Calculated properties

Crystal & Space group & System & measured & Functional & Calculated E$_g$ [eV] \\
\hline
Zr3TiS8 & R-3m & at 4 GPa & - & r2SCAN+D3(BJ) & 0.3 \\
monoclinic Cd$_5$Be$_2$STe$_6$ & Cm & - & - & r2SCAN meta-GGA & 1.4 \\
monoclinic TiVRh & P2/c & at 5 GPa & - & r2SCAN meta-GGA & 0.0 \\
fergusonite YNbO$_4$ & C2/c & - & band gap = 4.56 eV (monoclinic fergusonite, powder, 300 K, diffuse reflectance) & HSE06 hybrid DFT & 5.3 \\